Simulation summary

With PBE0, we obtain for defect chalcopyrite ZnIn$_2$Te$_4$ a mean atomic volume of 34.3 Å3/atom.
Calculations on B3 AlAs with r²SCAN (remark: without LO-TO splitting) yield a highest Γ-point phonon frequency of 358 1/cm. Measurements on it find a highest zone-centre phonon of 363 cm⁻¹ (zinc blende, Raman).
With r²SCAN, we obtain for Tl2CeP2S7 (P21/c) a spin moment at the Ce site of 0.99 Bohr magnetons.
Calculations on chalcopyrite CuInS2 (I-42d) (on the r2SCAN structure) with HSE yield a calculated electronic band gap of 1.20 eV. In the lab, it shows a band gap of 1.55 eV (chalcopyrite, single crystal, optical absorption).
Calculations on half-Heusler TiNiSn (F-43m) with optB86b-vdW yield a mean atomic volume of 17.2 Å3/atom. Measurements on it find a volume of 17.47 Å³/atom (diffraction).
Calculations on RhSn$_2$ intermetallic (I4/mcm, #140) with PBE+D3 yield a formation enthalpy of -0.44 eV per atom.
Calculations on bixbyite Lu$_2$O$_3$ with SCAN yield a bulk modulus B$_0$ of 169 GPa. In experiments on it, the bulk modulus is 138.96 GPa (Mn2O3 type, polycrystal, 293 K, isothermal, 96% dense, resonance).
Calculations on monoclinic Cu$_2$SnS$_3$ with revPBE+D3 yield a calculated electronic band gap of 0.00 eV.